Computed values

SnCuAgSe3 (Cm), +1.5% strain along [100], no Poisson relaxation
functional: PBE+D3
electronic density of states near the Fermi level (within about 0.2 eV): 0.107 states/eV per atom
strain energy per atom: 1.566 meV/atom
uniaxial stress (tension positive): 1.274 GPa

MoGeSi (Cmmm), uniaxial strain ε = -1.2% along [001]
functional: DFT (PBE)
electronic density of states near the Fermi level (within about 0.2 eV): 0.154 states/eV per atom
strain energy per atom: 2.621 meV/atom
uniaxial stress (tension positive): -4.719 GPa

Mn2LaSi2 (I4/mmm)
functional: MS2
electronic density of states near the Fermi level (within about 0.2 eV): 0.558 states/eV per atom
spin polarization near the Fermi level: -34.51 %
maximum site-projected spin moment: 2.118 Bohr magnetons
experiment: ordered moment 2.4 μB (for Mn, 2 K, neutron diffraction)

WSe3 (P4/nmm)
functional: PW91
remark: doubtful
electronic density of states near the Fermi level (within about 0.2 eV): 0.231 states/eV per atom

TiRbOSe (Pmm2)
functional: DFT (PBEsol)
electronic density of states near the Fermi level (within about 0.2 eV): 0.493 states/eV per atom
mean Fermi velocity ⟨vF⟩: 1.812 10⁵ m/s
spin polarization near the Fermi level: 98.05 %
maximum site-projected spin moment: 0.573 Bohr magnetons

Pb3Ge2 (R-3m)
functional: r2SCAN meta-GGA
electronic density of states near the Fermi level (within about 0.2 eV): 0.494 states/eV per atom

TiCoZn2 (Fm-3m), on the lattice of TiPdZn2
functional: DFT (PBE)
electronic density of states near the Fermi level (within about 0.2 eV): 0.681 states/eV per atom
mean Fermi velocity ⟨vF⟩: 3.020 10⁵ m/s
maximum site-projected spin moment: 0.000 Bohr magnetons

SnSSe, sheet, lattice parameters set to WSSe values
functional: DFT-LDA
electronic density of states near the Fermi level (within about 0.2 eV): 0.587 states/eV per atom

ε-Ti2N (P42/mnm)
functional: r2SCAN meta-GGA
electronic density of states near the Fermi level (within about 0.2 eV): 0.453 states/eV per atom
Hill shear modulus: 121.8 GPa
E_VRH: 307.8 GPa
elastic modulus C11: 309.2 GPa
elastic modulus C12: 214.4 GPa
elastic modulus C13: 110.3 GPa

GePb3C3Sn (R3m)
functional: DFT (PBE)
electronic density of states near the Fermi level (within about 0.2 eV): 0.382 states/eV per atom

Ru3Co (Imm2)
functional: SCAN
electronic density of states near the Fermi level (within about 0.2 eV): 0.894 states/eV per atom
mean Fermi velocity ⟨vF⟩: 4.338 10⁵ m/s
spin polarization near the Fermi level: -1.86 %
maximum site-projected spin moment: 1.375 Bohr magnetons

NiRu (R-3m), -0.8% (0001) biaxial strain
functional: DFT (PBE)
electronic density of states near the Fermi level (within about 0.2 eV): 1.375 states/eV per atom
mean Fermi velocity ⟨vF⟩: 3.559 10⁵ m/s
strain energy per atom: 3.086 meV/atom
mean in-plane stress σ∥ (positive = tensile): -4.662 GPa

NbTiO4 (P-4m2)
functional: DFT (PBEsol)
electronic density of states near the Fermi level (within about 0.2 eV): 0.968 states/eV per atom
maximum site-projected spin moment: 0.000 Bohr magnetons

HfRuSr2O6 (I4/m)
functional: DFT-LDA
electronic density of states near the Fermi level (within about 0.2 eV): 0.327 states/eV per atom
spin polarization near the Fermi level: -57.20 %
maximum site-projected spin moment: 1.334 Bohr magnetons

NiPdPtMn (Pmmm)
functional: r2SCAN meta-GGA
electronic density of states near the Fermi level (within about 0.2 eV): 0.579 states/eV per atom
mean Fermi velocity ⟨vF⟩: 4.740 10⁵ m/s
spin polarization near the Fermi level: -21.07 %
maximum site-projected spin moment: 3.907 Bohr magnetons

GaAuSeTe, sheet
functional: DFT (PBE)
electronic density of states near the Fermi level (within about 0.2 eV): 0.647 states/eV per atom

VWC2 (Pmm2), -0.75% (100) biaxial strain
functional: r2SCAN meta-GGA
electronic density of states near the Fermi level (within about 0.2 eV): 0.703 states/eV per atom
mean Fermi velocity ⟨vF⟩: 3.101 10⁵ m/s
strain energy per atom: 2.573 meV/atom
mean in-plane stress σ∥ (positive = tensile): -5.482 GPa

NbTaN2 (Pmmn)
functional: r2SCAN meta-GGA
electronic density of states near the Fermi level (within about 0.2 eV): 0.404 states/eV per atom

LiInO (P4/mmm), -0.8% (110) biaxial strain
functional: DFT-LDA
electronic density of states near the Fermi level (within about 0.2 eV): 0.148 states/eV per atom
strain energy per atom: 1.209 meV/atom
mean in-plane stress σ∥ (positive = tensile): -1.594 GPa

Al2Cd4AgIr (R3m)
functional: r2SCAN meta-GGA
electronic density of states near the Fermi level (within about 0.2 eV): 0.353 states/eV per atom

TaSnPtS6 (P3m1)
functional: vdW-DF-cx
electronic density of states near the Fermi level (within about 0.2 eV): 0.235 states/eV per atom

MoNb2TiC2 (Cm)
functional: DFT (PBEsol)
electronic density of states near the Fermi level (within about 0.2 eV): 0.514 states/eV per atom

WZrN (P3m1), lattice parameters set to ZrWC values
functional: DFT-LDA
electronic density of states near the Fermi level (within about 0.2 eV): 0.405 states/eV per atom
mean Fermi velocity ⟨vF⟩: 5.595 10⁵ m/s

SnSi4C2Ge3 (Cm), uniaxial strain ε = +1% along [001]
functional: WC
electronic density of states near the Fermi level (within about 0.2 eV): 0.123 states/eV per atom